{"formula": "AlBi5Hg2", "sg": "Cm", "case": "on the lattice of Hg2InBi5", "xc": "PBEsol", "electronic DOS in a window of about ±0.2 eV centered on the Fermi energy [states/eV per atom]": 0.477}
{"formula": "L12 Fe3Ga", "sg": "Pm-3m", "case": "+0.75% uniaxial strain along [111]", "xc": "optPBE-vdW", "electronic DOS in a window of about ±0.2 eV centered on the Fermi energy [states/eV per atom]": 0.520, "Fermi velocity averaged over the Fermi surface [10⁵ m/s]": 2.749, "spin polarization P close to the Fermi level [%]": -32.99, "largest single-site spin moment (m_max) [Bohr magnetons]": 2.360, "E(ε) − E(0) [meV per atom]": 0.515, "uniaxial stress σ (positive in tension) [GPa]": 2.038, "expt.": "unstrained Fe3Ga (Fm-3m): ordered moment = 2.5 μB (for Fe)"}
{"formula": "RbHg4P3", "sg": "R-3m", "xc": "PBEsol", "electronic DOS in a window of about ±0.2 eV centered on the Fermi energy [states/eV per atom]": 0.154}
{"formula": "PtO (platinum(II) oxide)", "sg": "F-43m", "xc": "HSE06", "electronic DOS in a window of about ±0.2 eV centered on the Fermi energy [states/eV per atom]": 1.148}
{"formula": "Be3HgS3Te", "sg": "R3m", "xc": "LAK", "electronic DOS in a window of about ±0.2 eV centered on the Fermi energy [states/eV per atom]": 0.198}
{"formula": "AlCu2Sr2", "sg": "R-3m", "case": "-2.4% biaxial strain in the (0001) plane", "xc": "HSEsol", "electronic DOS in a window of about ±0.2 eV centered on the Fermi energy [states/eV per atom]": 0.502}
{"formula": "GeLa6Sb2", "sg": "Amm2", "xc": "PBEsol", "electronic DOS in a window of about ±0.2 eV centered on the Fermi energy [states/eV per atom]": 1.147}
{"formula": "FeSc2Si2", "sg": "Immm", "xc": "vdW-DF-cx", "electronic DOS in a window of about ±0.2 eV centered on the Fermi energy [states/eV per atom]": 0.676}
{"formula": "La2Cu4GeSb3", "sg": "P-4m2", "xc": "mBEEF", "remark": "doubtful", "electronic DOS in a window of about ±0.2 eV centered on the Fermi energy [states/eV per atom]": 0.230}
{"formula": "AlCu3Pt", "sg": "Imm2", "case": "+3.38% shear strain between [001] and [100]", "xc": "r2SCAN+D3(BJ)-ATM", "electronic DOS in a window of about ±0.2 eV centered on the Fermi energy [states/eV per atom]": 0.295}
{"formula": "L12 GeNi3", "xc": "r2SCAN+SOC", "electronic DOS in a window of about ±0.2 eV centered on the Fermi energy [states/eV per atom]": 0.590}
{"formula": "Nb2NiTa3", "sg": "Cmmm", "case": "on the lattice of Ta3V2Ni", "xc": "r2SCAN", "electronic DOS in a window of about ±0.2 eV centered on the Fermi energy [states/eV per atom]": 0.759}